Experimentally, PtMn (P4/mmm) has a volume of 13.79 Å³/atom (diffraction).
Q: What does r2SCAN-L give for PtMn (space group #221) (remark: not the ground state)?
A: The atomic volume is 15.3 Å3/atom.

Q: What does SevenNet-l3i5 (machine-learned potential) give for GeSn$_{9}$ (space group #160)?
A: The atomic volume is 35.0 Å3/atom.

Task: estimate the GAM result for Mg3Zn2O5 (space group R-3m) (+1.6% biaxial strain in the (0001) plane).
Answer: atomic volume 10.2 Å3/atom

Task: estimate the GGA-PBEsol result for Ta3Ir2In3 (space group P-62m).
Answer: atomic volume 18.0 Å3/atom

In the lab, FeN (F-43m) shows a volume of 9.99 Å³/atom (diffraction).
Q: What does DFT-LDA give for iron mononitride (space group #139)?
A: The atomic volume is 7.7 Å3/atom.

Q: What does optPBE-vdW give for PtTe$_{5}$ (space group #65) (at p = 3 GPa)?
A: The atomic volume is 28.9 Å3/atom.

Task: estimate the GGA-PBEsol result for Sn$_{6}$STe$_{5}$ (space group #164) (at p = 3 GPa).
Answer: atomic volume 28.1 Å3/atom

Q: What does r²SCAN give for Lu$_{4}$Si$_{3}$GeS$_{4}$ (space group #121)?
A: The atomic volume is 19.1 Å3/atom.

Task: estimate the rSCAN result for rhombohedral BiAlO$_{3}$.
Answer: atomic volume 11.0 Å3/atom

Q: What does DFT-LDA give for GaAlN2 (space group P3m1)?
A: The atomic volume is 10.7 Å3/atom.

Task: estimate the GGA-PBEsol result for BeAg2PbS4 (space group I-4).
Answer: atomic volume 21.2 Å3/atom

Task: estimate the MACE-MPA-0 (machine-learned potential) result for MgNi$_{2}$Al (space group #123) (+2.25% [110] uniaxial strain).
Answer: atomic volume 13.1 Å3/atom

Q: What does MACE-MPA-0 (machine-learned potential) give for CaPb2SnTe4 (space group P4/mmm) (-2.4% biaxial strain in the (001) plane)?
A: The atomic volume is 32.8 Å3/atom.

Q: What does BEEF-vdW give for half-Heusler CdCuSb?
A: The atomic volume is 22.3 Å3/atom.

Experiment gives AgBF4 (Pnma) a volume of 12.09 Å³/atom (diffraction).
Task: estimate the r²SCAN result for silver fluoborate (space group #63).
Answer: atomic volume 13.4 Å3/atom

Q: What does GGA-PBEsol give for Hf2SnGeO8 (space group C222)?
A: The atomic volume is 13.1 Å3/atom.

Task: estimate the DFT-LDA result for Ca$_{2}$MgSbAs (space group #36).
Answer: atomic volume 25.3 Å3/atom

Q: What does SevenNet-l3i5 (machine-learned potential) give for MgZnHg2S4 (space group Cm)?
A: The atomic volume is 24.2 Å3/atom.

In experiments on unstrained CdSe (P63mc), the volume is 28.05 Å³/atom (diffraction).
Q: What does bond-order (force field) give for wurtzite CdSe (space group P63mc) (+1% biaxial strain in the (10-10) plane)?
A: The atomic volume is 27.9 Å3/atom.

Task: estimate the HSE result for RhCu (space group #38).
Answer: atomic volume 12.9 Å3/atom

Q: What does HSE give for kesterite CZGeS (space group #82) (-3% equibiaxial strain in (110))?
A: The atomic volume is 18.2 Å3/atom.

Q: What does r²SCAN give for Nb$_{3}$Co$_{2}$Cu (space group #164) (-1% [11$\bar{2}$0] uniaxial strain)?
A: The atomic volume is 14.2 Å3/atom.

Task: estimate the r2SCAN+SOC result for La$_{2}$CoSn (space group #160) (+0.8% equibiaxial strain in (11$\bar{2}$0)).
Answer: atomic volume 25.8 Å3/atom

Task: estimate the PBEsol+D3(BJ) result for Rb$_{3}$Li$_{2}$I$_{5}$ (space group #71).
Answer: atomic volume 34.7 Å3/atom